Simulation summary

compound, symmetry, system, lab value, theory, remark, top zone-centre optical mode [cm^-1]
monoclinic Li3V2SbO6, "C2/m, #12", -, -, MACE-MPA-0 (machine-learned potential), without LO-TO splitting, 483
trigonal ordered Sn0.25Si0.75, "P3m1, #156", -, -, PBEsol, without LO-TO splitting, 460
tetragonal Li3As, "I4/mmm, #139", at the lattice parameters of Li3Sb, -, PET-OMAD-S (machine-learned potential), without LO-TO splitting, 307
Ga2AlAs2Sb, Imm2, -0.75% uniaxial strain along [100], -, PET-OMAD-S (machine-learned potential), without LO-TO splitting, 351
orthorhombic CaCo2CO, "Fmmm, #69", -, -, PET-OMat-S (machine-learned potential), doubtful: it relaxed to a cell whose proportions differ from the given one's by over 8%; without LO-TO splitting, 877
LiBr, -, "two-dimensional structure, +0.8% in-plane biaxial strain", -, PET-OMat-S (machine-learned potential), without LO-TO splitting, 307
CsCl-type CoAl, -, "(110) in-plane biaxial strain of +1%, no out-of-plane cell relaxation", -, PBE, without LO-TO splitting, 322
trigonal ordered CdS0.5Se0.5, "P3m1, #156", +1.5% (11-20) biaxial strain, -, MACE-MPA-0 (machine-learned potential), without LO-TO splitting, 233
RuAg, P4/mmm, -, -, PBEsol, without LO-TO splitting, 215
trigonal Zn4GeSiO8, "P3m1, #156", -, -, rigid-ion Morse (force field), without LO-TO splitting, 897
trigonal In2GaNAs2, "P3m1, #156", -, -, MACE-MPA-0 (machine-learned potential), without LO-TO splitting, 486
NbWTe4, -, "two-dimensional structure, +2% in-plane biaxial strain", -, PET-OMat-S (machine-learned potential), without LO-TO splitting, 249
orthorhombic GaAl2B2As5, "Imm2, #44", "[100] axis strained by -3%, remaining dimensions unchanged", -, PBEsol, without LO-TO splitting, 624
RbYOTe, Pmm2, -1.5% biaxial strain in the (001) plane, -, PBE, without LO-TO splitting, 383
rhombohedral TiTa2NbN4, "R3m, #160", -, -, PET-MAD-S 1.6 (machine-learned potential), without LO-TO splitting, 589
orthorhombic ordered Ge0.25Si0.75, "Imm2, #44", -, "Ge0.25Si0.75 (diamond-type random alloy, Fd-3m): highest zone-centre phonon = 502 cm⁻¹ (film, 300 K, Raman scattering)", Tersoff (force field), without LO-TO splitting, 523
tetragonal Ge2Si, "I-4m2, #119", -1% (110) biaxial strain, -, r²SCAN, without LO-TO splitting, 413
Zn5HgS6, P3m1, -, -, PET-OMat-S (machine-learned potential), without LO-TO splitting, 332
VW3, Cmmm, +1.6% biaxial strain in the (010) plane, -, r²SCAN, without LO-TO splitting, 257
trigonal Te, "P3_221, #154", [1-100] axis strained uniaxially by +1.6%, unstrained Te (P3221): highest zone-centre phonon = 141 cm⁻¹ (Raman at room temperature), SevenNet-l3i5 (machine-learned potential), without LO-TO splitting, 102
trigonal PbSiP2, "P3m1, #156", -, -, PBE+D3, without LO-TO splitting, 522
cubic RbPbBr3, "Pm-3m, #221", at the lattice parameters of RbCdBr3, -, LDA, without LO-TO splitting, 197
monoclinic ordered Sn0.5Si0.5O2, "Cc, #9", -, -, MACE-MPA-0+D3(BJ) (machine-learned potential), without LO-TO splitting, 1078
ScHO2, Cmc21, at 4 GPa, -, r2SCAN+D3(BJ), without LO-TO splitting, 3032
trigonal Sb2GaAlN4, "P3m1, #156", -, -, MACE-MPA-0 (machine-learned potential), without LO-TO splitting, 624
Zn6MnO8, Fm-3m, -, -, LDA, without LO-TO splitting, 600
orthorhombic Lu2Sc3N5, "Immm, #71", -, -, PET-OMAD-S (machine-learned potential), without LO-TO splitting, 611
Cu3Au-type Pt3Zn, -, -, -, PBE, without LO-TO splitting, 185
IrNi3Si4, Pm, -, -, GFN1-xTB (tight binding), doubtful: it relaxed to a cell whose proportions differ from the given one's by over 8%; without LO-TO splitting, 341
tetragonal ErCuNiSi2, "I-4m2, #119", -, -, MACE-MPA-0 (machine-learned potential), without LO-TO splitting, 410
orthorhombic TiNbGa2, "Pmmm, #47", -2.25% (001) biaxial strain, -, LDA, without LO-TO splitting, 291
cubic BaZrO3, "Pm-3m, #221", "[111] axis strained by +1.6%, remaining dimensions unchanged", "unstrained BaZrO3 (cubic perovskite, Pm-3m): highest zone-centre phonon = 516 cm⁻¹ (single crystal, infrared reflectivity with Kramers-Kronig analysis)", LDA, without LO-TO splitting, 509